NaPdTl (Pmmm), no spin by r2SCAN -> density ρ 7.56 g/cm^3, DOS at EF 0.40 per eV per atom
double perovskite Cs2NaScBr6 by G0W0@r2SCAN -> smallest vertical quasi-particle gap at the G₀W₀ level with an r²SCAN reference 6.18 eV, smallest vertical gap minus band gap by single-shot GW on r2SCAN orbitals 0.00 eV
Ho2Cr2C3 (C2/m, #12) by PBE -> elastic shear modulus 69.8 GPa, Young modulus 183 GPa
Cr3O4(OH)F (Cm, #8) by r2SCAN -> formation energy per atom -2.2 eV/atom
Ba2MgMoO6 (P-3m1, #164) by r2SCAN+U -> net magnetic moment μ 0.0 μB/atom
Na2SrSe2 (P-3m1) by G0W0@r2SCAN, before the exciton -> computed G0W0 band gap without excitonic effects 4.30 eV
PbBi6Te10 (R-3m, #166) by HSE06 -> computed direct band gap 0.84 eV
wurtzite AlAs by HSEsol -> computed direct band gap 2.50 eV, density ρ 3.75 g/cm^3, formation energy with respect to competing phases 5 meV per atom; vs experiment: AlAs (zincblende, F-43m): smallest direct gap = 3.14 eV (300 K, transmission), density = 3.76 g/cm³
EuPt2 (P63/mmc, #194) by r2SCAN -> incompressibility 143 GPa
MgMo2O4 (Fd-3m, #227) by r2SCAN+U+rVV10 -> largest atom-resolved magnetic moment 1.74 μ_B, volume magnetization μ0M 0.00 T, energy gain of the FM state over the most stable alternative spin configuration -229 meV per magnetic atom
Li2Ni3Al2O8 (P1) by r2SCAN+U -> net magnetic moment μ 0.0 μB/atom
CeNp3O8 (Cmmm) by r2SCAN -> largest atom-resolved magnetic moment 2.63 μ_B, volume magnetization μ0M 0.66 T, energy gain of the FM state over the most stable alternative spin configuration 8 meV per magnetic atom
SrCd2 (P6/mmm, #191) by r2SCAN -> density ρ 5.84 g/cm^3, formation energy with respect to competing phases 19 meV per atom, E_coh per atom 1.67 eV/atom, DOS at EF 0.70 per eV per atom
Rb3AcBr6 (P21/c) by r2SCAN+rVV10 -> net magnetic moment μ 0.0 μB/atom
Cs5K4As3 (P-3m1, #164) by r2SCAN+rVV10 -> net magnetic moment μ 0.0 μB/atom
Pb2Be(BO3)2 (C2, #5) by r2SCAN+rVV10 -> formation energy per atom -2.2 eV/atom
Ca2VO4 (Pnma) by r2SCAN+U (remark: the magnetic order is undecided) -> net magnetic moment μ 0.0 μB/atom
Li2In2GeSe6 (Cc, #9), gap: G0W0, wavelength: 589, thickness: 500 by r2SCAN+rVV10 -> computed Kane energy EP of the lowest direct interband transition 0.07 eV
GdAu2 (P6/mmm, #191) by r2SCAN -> largest atom-resolved magnetic moment 7.18 μ_B, volume magnetization μ0M 1.32 T, magnitude of the spin polarization at the Fermi level 9 %, energy gain of the FM state over the most stable alternative spin configuration 12 meV per magnetic atom
NaVCl3 (P6322, #182) by PBE -> formation energy per atom -1.5 eV/atom
Ti4PbBi (I4mm, #107) by r2SCAN -> V/N 20 Å³/atom
Cr2TcO6 (P42/mnm, #136) by r2SCAN+rVV10 -> formation energy per atom -2.1 eV/atom
YIr2BeB (Fdd2, #43) by PBE -> formation energy per atom -0.7 eV/atom
LiPO3 (C2/c, #15) by G0W0 with the Bethe-Salpeter equation (from r2SCAN) -> lowest direct exciton energy (G0W0+BSE) 8.86 eV, computed Eb of the optical-gap exciton 1.18 eV
Cd4Br3Cl5 (P-3m1) by HSEsol -> formation energy per atom -1.2 eV/atom
cubic Laves phase CaPt2 by r2SCAN -> density ρ 12.76 g/cm^3, E_coh per atom 5.51 eV/atom, DOS at EF 0.68 per eV per atom
CsCl2 (I4/mmm) by HSE06 -> computed direct band gap 3.39 eV
Bi2CoO2F4 (Cmce) by r2SCAN+rVV10 -> largest atom-resolved magnetic moment 2.58 μ_B, volume magnetization μ0M 0.00 T, energy gain of the FM state over the most stable alternative spin configuration -134 meV per magnetic atom; vs experiment: Bi2CoO2F4 (n = 1 Aurivillius, orthorhombic P21ab, Pca21): ordered moment = 2.5 μB (for Co, 5 K, neutron powder diffraction)
PtBr2 (C2/m, #12) by HSE06 -> computed VBM–CBM gap 1.6 eV
Li11Mn5SbO18 (C2, #5) by r2SCAN+U (remark: the magnetic order is undecided) -> largest atom-resolved magnetic moment 2.61 μ_B, volume magnetization μ0M 0.57 T, energy gain of the FM state over the most stable alternative spin configuration 0.0 meV per magnetic atom
LuBi3O4Se2 (Cm, #8) by r2SCAN+rVV10 -> density ρ 8.97 g/cm^3, formation energy with respect to competing phases 25 meV per atom, E_coh per atom 4.61 eV/atom
MgZr5 (R-3m, #166) by r2SCAN -> density ρ 5.79 g/cm^3, formation energy with respect to competing phases 50 meV per atom, E_coh per atom 4.98 eV/atom, DOS at EF 1.12 per eV per atom